When InGaAl2Se6 (Cm) (+1.2% biaxial strain in the (001) plane) is calculated with PET-MAD-S 1.6+D3(BJ) (machine-learned potential), the strain-induced change in total energy is 2.006 meV atom⁻¹ and the half-trace of the in-plane stress tensor (compression negative) is 0.969 GPa.

Measurements on HfO2 (Pbca) find a volume of 11.04 Å³/atom (diffraction). We ran SevenNet-l3i5 (machine-learned potential) on orthorhombic-I HfO<sub>2</sub> (Pbca) and found that its cell volume per atom is 12 A^3/atom.

When a sheet of BiSbTe3 is calculated with PBE, the EA is 4.2 eV.

In experiments on NbO4Sb (stibiocolumbite, Pna21), the density is 5.728 g/cm³ (calculated from X-ray cell). When NbO<sub>4</sub>Sb (Pnna) is calculated with PBEsol, the crystal density is 5.697 g/cm³, the avg. NN distance r<sub>NN</sub> is 1.945 Å, the unit-cell edge length a is 5.564 Å, the unit-cell edge length b is 11.80 Å, the cell parameter along the c axis is 4.949 Å and the d<sub>min</sub>(Nb–any atom) is 1.859 Å.

When simple cubic As is calculated with PBE (remark: doubtful), the density of states within about 0.2 eV of the Fermi energy is 0.427 states/eV per atom.

We ran PBE+D3(BJ) on 1T-SSeSn and found that its enthalpy of formation is -0.4 eV/atom.

When L12 TiZn3 (Pm-3m) is calculated with PBEsol, the frequency of the lowest Γ-point optical mode (negative values denote imaginary frequencies) is 146.6 cm^-1.

When unstrained Bi (R-3m) is measured, a = 4.533, c = 11.796 Å (4.2 K, X-ray diffraction). When unstrained Bi (rhombohedral, R-3m) is measured, the density is 9.8 g/cm³ (298 K). We ran r2SCAN on rhombohedral Bi (R-3m) (-1.5% (0001) biaxial strain) and found that its unit-cell edge length a is 4.466 Å, its cell parameter along the c axis is 12.69 Å, its crystal density is 9.498 g/cm³, its avg. NN distance r<sub>NN</sub> is 3.055 Å, its shortest Bi nearest-neighbour distance is 3.055 Å and its longest Bi–neighbour distance in the first coordination sphere is 3.656 Å.